DFT results

At the GGA-PBEsol level, MnP-type RhGe shows a volume of 14.9 Å³ per atom. Measurements on it find a volume of 15.01 Å³/atom (diffraction). According to MACE-MPA-0 (machine-learned potential), Nb2Rh2In (I4/mmm) has an elastic constant C44 of 61.13 GPa and a Poisson's ratio (Hill average) of 0.372. According to HSE06, SrSnN2O8 (C2/m) has a density of 4.281 g/cm³, a mean distance to the nearest neighbour of 1.513 Å, a lattice constant a of 7.632 Å, a lattice constant b of 4.893 Å, a lattice constant c of 7.566 Å and a β of the conventional cell of 95.77 °. According to r²SCAN+rVV10, RhMnNi2Se8 (C2/m) (at 1 GPa) (remark: not the ground state) has a net moment of 0.24 μB per atom.